Calculated properties

We ran DFT-r2SCAN on tetragonal Ba$_2$AuInO$_4$ (P4/mmm) and found that its average volume per atom is 18.5 Å^3/atom.

We ran DFT-HSE06 on rhombohedral Ge$_3$Si$_{11}$ (R3m) (+2.4% strain applied along the [1$\bar{1}$00] axis) and found that its average volume per atom is 20.9 Å^3/atom.

We ran SG4 on orthorhombic Ti$_2$NbZn (Cmmm) and found that its average volume per atom is 16.0 Å^3/atom.

When tetragonal Ru$_2$Al$_3$ (I4/mmm) (+2% strain applied along the [100] axis) is calculated with DFT (LDA), the average volume per atom is 13.4 Å^3/atom.

When hexagonal BaCaOS (P6$_3$mc) is calculated with r²SCAN+D3(BJ)-ATM, the average volume per atom is 25.7 Å^3/atom.

When triclinic Ag$_2$AlGaS$_2$Te$_2$ (P1) is calculated with r²SCAN+D3(BJ)+SOC, the average volume per atom is 25.2 Å^3/atom.

When orthorhombic SnSi$_4$C$_2$Ge$_3$ (Imm2) is calculated with DFT-HSE06, the average volume per atom is 17.2 Å^3/atom.

We ran DFT-HSE06 on SrCO3 (R3m) (+0.75% uniaxial strain along [0001]) and found that its average volume per atom is 13.2 Å^3/atom. Experiment gives unstrained SrCO3 (Pnma) a volume of 12.95 Å³/atom (diffraction).

We ran HISS+SOC on In3GaAs3Sb (Pm) (-1.5% uniaxial strain along [001]) and found that its average volume per atom is 27.7 Å^3/atom.

We ran HISS+SOC on Pb5Se4Te (R-3m) (-1% biaxial strain in the (0001) plane) and found that its average volume per atom is 29.5 Å^3/atom.

We ran PET-OMat-S (machine-learned potential) on tetragonal cadmium cyanamide (I$\bar{4}$2d) and found that its average volume per atom is 17.5 Å^3/atom. In experiments on CdCN2 (R-3m), the volume is 13.10 Å³/atom (diffraction).

When tetragonal BSi$_2$As (I$\bar{4}$2d) is calculated with DFT-HSE06, the average volume per atom is 16.2 Å^3/atom.